Computed values

When Sr2PCl (R-3m) is calculated with r2SCAN, the ΔH_f is -1.9 eV per atom.

When Li2EuPb (Fm-3m) is calculated with r2SCAN, the ΔH_f is -0.5 eV per atom.

When Ag₇O₆ (silver oxide) (R-3m) is calculated with r2SCAN, the ΔH_f is -0.1 eV per atom.

When Na₂MnO₂ (sodium manganese oxide) (P-1) is calculated with r2SCAN, the highest magnetic moment on any atom is 3.67 μB and the saturation magnetization is 0.00 T.

We ran r²SCAN+rVV10 on TlFeO₃ (thallium iron oxide) (P6₃/mmc) and found that its V/N is 12 Å3/atom. When TlFeO3 (Pnma) is measured, the volume is 11.28 Å³/atom (diffraction).

When Cs4Bi5Se10 (C2/m) is calculated with r²SCAN+rVV10, the magnetization M is 0.0 μB per atom.

When ZnIrF₇ (zinc iridium fluoride) (C2/m) is calculated with PBE, the magnetization M is 0.0 μB per atom.

When HgAl2Te4 (I-4) is calculated with HSE06, the calculated min. direct gap is 1.89 eV.

When La₂Y₄O₉ (lanthanum yttrium oxide) (C2/m) is calculated with PBE, the ΔH_f is -3.5 eV per atom.

We ran r²SCAN+U fit to orders on Bi2NiMnO6 (R3) and found that its width of the magnon spectrum from mapping the energies of magnetic orders onto a spin model is 104 meV, its Curie–Weiss temperature Θ_CW from exchange parameters fitted to magnetic orderings is 194 K and its spin-wave stiffness constant from a fit to the energies of magnetic configurations is 86 meV Å². Measurements on Bi2NiMnO6 (C2) find a Curie-Weiss temperature of 140 K (roughly, from the magnetic susceptibility, on a polycrystal).

When NaMn₂N₃ (sodium manganese nitride) (C2/m) is calculated with r2SCAN (remark: the magnetic order is undecided), the magnetization M is 0.0 μB per atom.

We ran HSE06 on elpasolite ScKRb₂F₆ (Fm-3m) and found that its calculated bandgap is 8.7 eV.

We ran r²SCAN+U on Cu₄Co₅O₉ (copper cobalt oxide) (Cm) (remark: the magnetic order is undecided) and found that its highest magnetic moment on any atom is 0.84 μB, its saturation magnetization is 0.07 T and its energy of the lowest non-ferromagnetic order relative to the ferromagnetic state is 0.0 meV per magnetic atom.

We ran r2SCAN on GdBeB (gadolinium beryllium boride) (P6₃/mmc) and found that its D_calc is 6.72 g/cm³, its cohesive energy is 4.85 eV per atom and its N(E_F) is 0.50 per eV per atom.

We ran r2SCAN on ZnRb₃P₂H (Cm) and found that its r2SCAN electronic dielectric constant is 4.04.

When Li2CdGeS4 (Pmn21) is calculated with r²SCAN+rVV10, the V/N is 21 Å3/atom. Experimentally, it has a volume of 21.10 Å³/atom (296 K, diffraction).